We ran DFT (r2SCAN) on Zr2MoN3 (P-3m1) and found that its atomic volume is 11.4 Å³/atom.
We ran PBE+U on Be$_2$CoO$_3$F (R$\bar{3}$c, No. 167) and found that its a-axis lattice constant is 4.899 Å and its unit-cell parameter c is 25.13 Å.
When Mg2ZnO3 (P3m1) (P3m1 order with 33% unlike pairs) is calculated with DFT-PBEsol, the heat of formation is -2.30 eV per atom.
We ran PET-MAD-S 1.6 (machine-learned potential) on CsKTeCl$_6$ (F$\bar{4}$3m, No. 216) (under biaxial strain of +4.5% in the (111) plane) and found that its atomic volume is 32.9 Å³/atom.
When TaW$_2$MoP$_4$ (Cm, No. 8) is calculated with PET-OMAD-S (machine-learned potential) (remark: without LO-TO splitting), the highest-frequency Γ mode without LO–TO splitting is 435 1/cm.
When In (Fm-3m) is calculated with DFT (LDA), the mean density of states in a window of roughly ±0.2 eV centred on E$_F$ is 0.453 states/eV per atom, the mean magnitude of the group velocity on the Fermi surface is 14.60 10⁵ m/s, the stiffness matrix element C11 is 47.19 GPa, the stiffness matrix element C12 is 48.86 GPa and the stiffness matrix element C44 is 9.54 GPa.
We ran PET-OMAD-S (machine-learned potential) on Cu$_2$CdGeTe$_4$ (I$\bar{4}$, No. 82) and found that its Voigt–Reuss–Hill shear modulus is 18.29 GPa, its Young's modulus (Voigt–Reuss–Hill average) is 49.01 GPa, its stiffness matrix element C11 is 66.23 GPa, its stiffness matrix element C12 is 43.09 GPa, its stiffness matrix element C13 is 43.69 GPa and its stiffness matrix element C33 is 65.75 GPa.
We ran PBE+D3(BJ) on NaCl-type MgTe and found that its atomic volume is 25.3 Å³/atom. Measurements on MgTe (P63mc) find a volume of 33.00 Å³/atom (diffraction).
When AgIn (P4mm, No. 99) (initialized in the P4mm phase) is calculated with MACE-MPA-0 (machine-learned potential) (remark: doubtful: it relaxed to a cell whose proportions differ from the given one's by over 8%), the atomic volume is 21.6 Å³/atom.
We ran DFT (LDA) on cubic K$_2$SiF$_6$ (+3% strain along the [111] axis, no transverse cell relaxation) and found that its E(ε) − E(0) is 0.928 meV per atom and its axial stress under uniaxial loading (tensile positive) is 1.412 GPa.
When K$_4$TiSe$_4$ (P$\bar{4}$3m, No. 215) is calculated with DFT-PBEsol, the lowest zone-center optical phonon frequency (negative if imaginary) is 34.53 1/cm and the ⟨ε$_∞$⟩ is 4.042.
When tetragonal SnCo2CeGe (I4mm) is calculated with DFT-PBE, the maximum site-projected spin moment is 0.541 Bohr magnetons.